DFT results

Compound & Symmetry & Method & ΔH$_{f}$ [eV atom⁻¹] & measured \\
\hline
GeO2 & Pbcn & HSE06 hybrid DFT & -1.68 & GeO2 (P3121): formation enthalpy -550 kJ/mol (298 K, thermochemical tables) \\
Ag$_{2}$CoFeO$_{4}$ & No. 166 & r2SCAN+U & -1.03 & - \\
RhSbTe & No. 198 & r2SCAN meta-GGA & -0.56 & - \\
Ac$_{3}$S$_{4}$ & No. 220 & r2SCAN+rVV10 & -2.47 & - \\
HfGeTe & No. 129 & r2SCAN+D4 & -0.75 & - \\
CaY$_{4}$PtAu$_{9}$ & No. 107 & r2SCAN meta-GGA & -0.89 & - \\
Tl8SeSBr4 & I-4 & r2SCAN meta-GGA & -0.71 & - \\
Co$_{5}$Pt$_{4}$ & No. 139 & r2SCAN meta-GGA & -0.11 & - \\
KMoS & No. 176 & r2SCAN meta-GGA & -0.73 & - \\
MoB$_{2}$S$_{4}$ & No. 187 & r2SCAN+rVV10 & -0.68 & - \\
W$_{5}$B$_{4}$C$_{3}$ & No. 160 & r2SCAN meta-GGA & -0.21 & - \\
Ca$_{3}$MgAl$_{6}$O$_{12}$ & No. 160 & r2SCAN meta-GGA & -3.11 & - \\